compound; space group; case; experiment; method; remark; result
VSnS4; P2/m; on the lattice of VSnSe4; -; PBE+D3(BJ); -; "nearest-neighbor distance averaged over all atoms 2.452 angstrom; ⟨dNN⟩ (S site, 3-fold coordination) 2.528 angstrom"
MnS; P6_3/mmc, #194; pressure: 2 GPa; -; rSCAN; doubtful; avg. Fermi velocity vF 3.622 10⁵ m/s
cubic La2O3; -; -; volume = 18.62 Å³/atom (diffraction); GGA-PBE; -; atomic volume 18.6 Å³/atom
ordered Zr0.5Ti0.5N; P4/mmm, #123; -; -; optB88-vdW; -; "stiffness matrix element C13 112.6 GPa; stiffness matrix element C33 552.0 GPa; stiffness matrix element C44 132.9 GPa; Poisson's ratio (Voigt–Reuss–Hill average) 0.238; isotropic aggregate VP 8.689 km s⁻¹; transverse elastic wave velocity in the polycrystal 5.094 km s⁻¹"
Ga5As2Sb3; R3m; -1.5% uniaxial strain along [0001]; -; GGA-PBE; -; "strain energy per atom 1.963 meV/atom; uniaxial stress (tension positive) -1.427 GPa"
O5Ta2; C2/m, #12; -1.5% biaxial strain parallel to (001), zero out-of-plane strain; -; LDA; -; "nearest-neighbor distance averaged over all atoms 1.894 angstrom; smallest first-neighbour distance of tantalum 1.875 angstrom; longest Ta bond length in the first coordination shell 2.120 angstrom"
TiPtS4; P2/m; -; -; GW (G0W0 from PBEsol); -; calculated band gap 1.28 eV
F2Ge; Pnma, #62; biaxially strained by -1.5% in the (001) plane; -; revPBE+D3(BJ); -; direction-averaged hole mass mh (harmonic mean) 4.767 m_0